First-principles data

crystal  symmetry  case  method  result  lab value
aluminum nitride (AlN)  F-43m, No. 216  -  PET-MAD-S 1.6 (machine-learned potential)  V/N 10.4 Å³ per atom  AlN (P63mc): volume 10.43 Å³/atom (diffraction)
BaPb  P21/m  -  PET-OMat-S (machine-learned potential)  V/N 43.0 Å³ per atom  -
CHf5N4(110) surface  I4/m, No. 87  20.4 Å thick film  vdW-DF-cx  density of electronic states g(E) within roughly 0.2 eV on either side of the Fermi level 0.276 states/eV per atom  -
Be2YNbSi2  P-3m1  neutral Y vacancy, 24-atom cell, from the pure elements  GGA-PBE  defect formation energy 4.79 eV  -